HSEsol run on CaAl2S4 (calcium thioaluminate) [I422], -0.8% uniaxial strain along [100] finished: me* = 0.45 m₀
r2SCAN-L run on Ta2FeCu [P4/mmm] finished: volume per atom = 14.8 Å3/atom
DFT-r2SCAN run on Ge6Se5Te [C2/m], +1.5% uniaxial strain along [100] finished: volume per atom = 23.6 Å3/atom
revTPSS run on Al4NPSb2 [R3m], on the lattice of Ga4NPSb2 finished: calculated E_gap = 0.00 eV
PBEsol+D3(BJ) run on urea phase IV (CH4N2O), at 1 GPa (remark: doubtful) finished: me* = 2.92 m₀
DFT-PBEsol run on Y2Ni3ZnGe4 [P-4m2], at 12 GPa finished: volume per atom = 14.7 Å3/atom
DFT-r2SCAN run on ZrV2N [Cmmm], at 5 GPa finished: N(E) within ~0.2 eV of EF = 0.917 states/eV per atom, average electron speed at the Fermi level = 2.185 10⁵ m/s
DFT-HSE06 run on AlInB8P6Sb4 [Pm], -1% uniaxial strain along [010] finished: calculated minimum direct band gap = 0.746 eV, energy difference ΔE with respect to the unstrained lattice = 1.136 meV atom⁻¹, uniaxial normal stress (compression negative) = -2.237 GPa
DFT-PBEsol run on LaAg2AlPb [I4mm], I4mm order with 50% unlike pairs (remark: doubtful) finished: relative energy vs. P4/mmm ordering = -20.64 meV atom⁻¹
PET-OMat-S (machine-learned potential) run on Ag2AuIn4 [C2/m] finished: incompressibility = 42 GPa
r2SCAN+D3(BJ) run on C14H8S6 [P21/c], at 3 GPa finished: volume per atom = 11.1 Å3/atom [experiment: C14H8S6 (P21/c) at ambient pressure: volume = 13.42 Å³/atom (298 K, diffraction)]
DFT-r2SCAN run on C15 ZrW2 finished: incompressibility = 224 GPa